{"formula": "ordered Mg0.25Cd0.5Hg0.25Te", "sg": "Pm, no. 6", "xc": "BEEF-vdW", "volume [Å³/atom]": 36.9}
{"formula": "CdPtH6", "sg": "R-3, no. 148", "xc": "DFT-HSE06", "volume [Å³/atom]": 9.5}
{"formula": "ordered CaAuAs0.5P0.5", "sg": "P3m1, no. 156", "xc": "DFT-HSE06", "remark": "doubtful", "volume [Å³/atom]": 21.7}
{"formula": "PdNb2S4Se2", "sg": "C2/m, no. 12", "xc": "rVV10", "volume [Å³/atom]": 20.9}
{"formula": "ordered Li3As0.5Sb0.5", "sg": "P-6m2, no. 187", "xc": "DFT-PBEsol", "volume [Å³/atom]": 17.5}
{"formula": "MgSn", "sg": "Pm-3m", "xc": "vdW-DF3-opt2", "volume [Å³/atom]": 24.0}
{"formula": "Nb2TaIr", "sg": "P42/mmc, no. 131", "xc": "DFT-PBEsol", "volume [Å³/atom]": 16.7}
{"formula": "CsRb2AgF4", "sg": "Imm2", "xc": "vdW-DF3-opt2", "volume [Å³/atom]": 21.5}
{"formula": "Mg2Ga", "sg": "P63/mmc", "measured": "Mg2Ga (P-62c): volume = 20.15 Å³/atom (diffraction)", "xc": "PET-MAD-S 1.6 (machine-learned potential)", "volume [Å³/atom]": 20.3}
{"formula": "Ca2YS3", "sg": "P-3m1", "xc": "DFT (LDA)", "volume [Å³/atom]": 20.8}
{"formula": "Li2PbGeS3Se", "sg": "Cm", "case": "+2% biaxial strain in the (010) plane", "xc": "DFT-PBEsol", "volume [Å³/atom]": 21.5}
{"formula": "Sc3LuO6", "sg": "P3m1, no. 156", "xc": "DFT-HSE06", "volume [Å³/atom]": 11.4}